Calculated properties

formula & symmetry & case & functional & remark & result & experimental value \\
\hline
tetragonal Pb2ZrTiO6 & P4mm & Al-for-Pb substitution, 1 in 6 & HSE06 & doubtful: the step to a band edge, which was taken from another method's bands, may not hold here & calculated widest gap near the Fermi level 3.092 eV; calculated gap between filled and empty levels 0.403 eV & - \\
θ-Al2O3 & - & - & HSE06@PBE & - & calculated widest gap near the Fermi level 6.285 eV; calculated gap between filled and empty levels 6.285 eV & band gap 7.4 eV (θ) \\
trigonal GeSb4Te7 & - & - & vdW-DF2 & - & calculated widest gap near the Fermi level 0.225 eV; calculated gap between filled and empty levels 0.225 eV & GeSb4Te7 (amorphous): optical gap 0.5 eV (film, optical transmission) \\
Ga4TeSe2S & P3m1 & neutral Se-on-S antisite, 32-atom cell & RPBE & - & calculated widest gap near the Fermi level 0.717 eV; calculated gap between filled and empty levels 0.717 eV & - \\
monoclinic Mo4S3Se4Te & Pm & - & r2SCAN+D3(BJ) & - & calculated widest gap near the Fermi level 0.775 eV; calculated gap between filled and empty levels 0.775 eV & - \\
zinc-blende SiC & - & - & LDA & - & calculated widest gap near the Fermi level 1.356 eV; calculated gap between filled and empty levels 1.356 eV & band gap 2.36 eV (3C, approximate) \\
rhombohedral Al4As3Sb & R3m & Te-for-As substitution (site 2 of 3), 1 in 12 & r2SCAN & - & calculated widest gap near the Fermi level 0.916 eV; calculated gap between filled and empty levels 0.000 eV & - \\
enargite-type Cu3PS4 & - & - & PBE+D3 & - & calculated widest gap near the Fermi level 0.942 eV; calculated gap between filled and empty levels 0.942 eV & - \\
monoclinic GeSi3O8 & P2/m & - & HSE06 & - & calculated widest gap near the Fermi level 5.938 eV; calculated gap between filled and empty levels 5.938 eV & - \\
Ga4Al2P5Sb & P1 & neutral Ga vacancy (site 2 of 4), 24-atom cell & PW91 & - & calculated widest gap near the Fermi level 0.640 eV; calculated gap between filled and empty levels 0.000 eV & - \\
triclinic K2MoO4 & P-1 & Ba-for-K substitution (site 2 of 2), 1 in 8 & r2SCAN+rVV10 & - & calculated widest gap near the Fermi level 3.547 eV; calculated gap between filled and empty levels 0.330 eV & - \\
cubic SrTiO3 & - & - & PBEsol & - & calculated widest gap near the Fermi level 1.849 eV; calculated gap between filled and empty levels 1.849 eV & band gap 3.3 eV (perovskite) \\
Ge7Si5 & P1 & Sb substituting for Ge (next to 3 Ge and 1 Si), 1 in 21 & LDA & - & calculated widest gap near the Fermi level 0.554 eV; calculated gap between filled and empty levels 0.000 eV & - \\
trigonal BiSbTe3 & P3m1 & As-for-Te substitution (site 6 of 9), 11.1% As & r2SCAN+rVV10 & - & calculated widest gap near the Fermi level 0.217 eV; calculated gap between filled and empty levels 0.000 eV & - \\
monoclinic Ge3Si3N8 & Cc & - & HSE06 & - & calculated widest gap near the Fermi level 4.643 eV; calculated gap between filled and empty levels 4.643 eV & - \\
half-Heusler ScPdSb & - & Ti-for-Sc substitution, 1 in 8 & HSE06 & doubtful & calculated widest gap near the Fermi level 0.251 eV; net spin moment of the cell 0.500 μB; largest spin moment on one atom 0.464 μB & undoped ScPdSb (F-43m): band gap 0.23 eV \\